DFT results

With RPBE, we obtain for ReAg in Pm-3m (remark: without LO-TO splitting) a top optical phonon of 188 cm-1.
With PET-OMat-S (machine-learned potential), we obtain for WRuSi in P-62m (remark: without LO-TO splitting) a top optical phonon of 428 cm-1.
With SevenNet-0 (machine-learned potential), we obtain for Nb3MoCo12 in P4/mmm (remark: without LO-TO splitting) a top optical phonon of 240 cm-1.
With r2SCAN+D3(BJ), we obtain for tetragonal BiOBr in P4/nmm (remark: without LO-TO splitting) a top optical phonon of 474 cm-1.
With PET-OMat-S (machine-learned potential), we obtain for Cs2ScAgCl6 in P4/mmm, no. 123 (remark: without LO-TO splitting) a top optical phonon of 291 cm-1.
With PBE+U, we obtain for K2TaBiO6 in Fm-3m, no. 225 (remark: without LO-TO splitting) a top optical phonon of 767 cm-1.
With MACE-MPA-0+D3(BJ) (machine-learned potential), we obtain for AsSb3STe5 in R3m, no. 160 (remark: without LO-TO splitting) a top optical phonon of 219 cm-1.
Calculations on hexagonal WSi2 in P6_222, no. 180 (+2.4% biaxial strain in the (0001) plane, other dimensions held) with PBE (remark: without LO-TO splitting) yield a top optical phonon of 391 cm-1. When WSi2 (I4/mmm) is measured, the highest zone-centre phonon is 450 cm⁻¹ (film, Raman scattering).